First-principles data

formula & space group & system & theory & remark & result & experimental value \\
\hline
tetragonal Ti$_{3}$InSi$_{2}$ (titanium indium silicide) & P4/mmm, no. 123 & - & PET-OMAD-S (machine-learned potential) & - & heat of formation -0.49 eV per atom & - \\
tetragonal YAuNiGe$_{2}$ (yttrium gold nickel germanide) & I-4m2, no. 119 & - & r²SCAN & - & crystallographic density D$_{x}$ 9.155 g/cm3; mean nearest-neighbour distance 2.599 Å; a-axis length 4.154 Å; c lattice constant 10.30 Å; average distance from the Au site to its 4 nearest neighbors 2.484 Å & - \\
trigonal ScCu$_{2}$YO$_{4}$ (scandium copper yttrium oxide) & P-3m1, no. 164 & - & GGA-PBEsol & - & conduction-band effective mass 0.87 m_e & - \\
trigonal MgHg$_{5}$Se$_{4}$Te$_{2}$ & P3m1, no. 156 & - & PBEsol+D3 & - & heat of formation -0.26 eV per atom & - \\
calcium oxide & - & -1.5% uniaxial strain along [110] & LDA & - & volume per atom 12.9 Å^3/atom & unstrained CaO (Fm-3m): volume = 13.97 Å³/atom (293 K, diffraction) \\
orthorhombic SrScCuTe$_{3}$ (strontium scandium copper telluride) & Cmcm, no. 63 & - & r²SCAN & - & crystallographic density D$_{x}$ 5.695 g/cm3; mean nearest-neighbour distance 2.794 Å; a-axis length 4.264 Å; length of lattice vector b 14.39 Å; c lattice constant 11.00 Å; average distance from the Sr site to its 10 nearest neighbors 3.533 Å & - \\
tetragonal WRu$_{3}$Al$_{2}$ intermetallic & P4/mmm, no. 123 & +2% biaxial strain in the (100) plane & HISS & - & density of states within about 0.2 eV of the Fermi energy 0.263 states/eV per atom; average in-plane normal stress (+ tensile, − compressive) 8.658 GPa & - \\
orthorhombic TiSSe & Pmn2$_{1}$, no. 31 & - & r2SCAN+D3(BJ) & - & heat of formation -1.44 eV per atom & - \\
Au3Cu & Pm-3m & +2% biaxial strain in the (110) plane, other dimensions held & LDA & - & E$_{strain}$ 13.43 meV/atom; average in-plane normal stress (+ tensile, − compressive) 7.032 GPa & - \\
tetragonal Hf$_{2}$Sn intermetallic & I4/mmm, no. 139 & - & GGA-PBEsol & - & volume per atom 21.1 Å^3/atom & - \\
rhombohedral NiPtF$_{6}$ (nickel platinum fluoride) & R-3, no. 148 & +1.5% biaxial strain in the (10-10) plane & HSE06 & without LO-TO splitting & ω$_{max}$(Γ) 638 cm⁻¹ & - \\
Lu3BiO4Br4 & I4mm & - & HSE06+D3(BJ) & - & heat of formation -2.70 eV per atom & - \\
Ba2Sr2In3GaAl4 & I4mm & - & GGA-PBEsol & - & longitudinal sound speed in the polycrystalline material 3.524 km s⁻¹; polycrystalline transverse sound velocity 2.018 km s⁻¹; Debye temperature Θ$_{D}$ from the average sound velocity 219.2 K & - \\
rhombohedral Ca$_{3}$Nb$_{2}$O$_{8}$ (calcium niobium oxide) & R-3m, no. 166 & - & evGW0@r2SCAN & - & calculated minimum direct band gap 6.108 eV & - \\
orthorhombic Zr$_{2}$TiNb$_{6}$ intermetallic & Fmmm, no. 69 & at 6 GPa & PET-MAD-S 1.6 (machine-learned potential) & without LO-TO splitting & ω$_{max}$(Γ) 190 cm⁻¹ & - \\
hexagonal Ca$_{3}$Si$_{5}$ (calcium silicide) & P-62m, no. 189 & - & GGA-PBEsol & - & heat of formation -0.43 eV per atom & - \\